DFT results

hcp aluminum; GGA-PBE; cell parameter a: 2.855 Å; c: 4.701 Å; ρ_calc: 2.701 g/cc; mean nearest-neighbour distance: 2.855 Å; smallest interatomic separation: 2.855 Å [lab value: Al (cubic, Fm-3m): density = 2.7 g/cm³ (293 K)]
ZrTaS4, 2D slab; GGA-PBEsol; cell parameter a: 3.452 Å; b-axis length: 6.017 Å; z_max − z_min of the atomic positions: 3.031 Å
trigonal Sr2H3I (space group No. 164); r²SCAN; cell parameter a: 4.240 Å; c: 7.675 Å [lab value: a = 4.26, c = 7.749 Å]
TaNb2CN2 (space group Immm); DFT-LDA; cell parameter a: 3.103 Å; b-axis length: 4.378 Å; c: 9.306 Å; ρ_calc: 10.69 g/cc; mean nearest-neighbour distance: 2.171 Å; smallest interatomic separation: 2.160 Å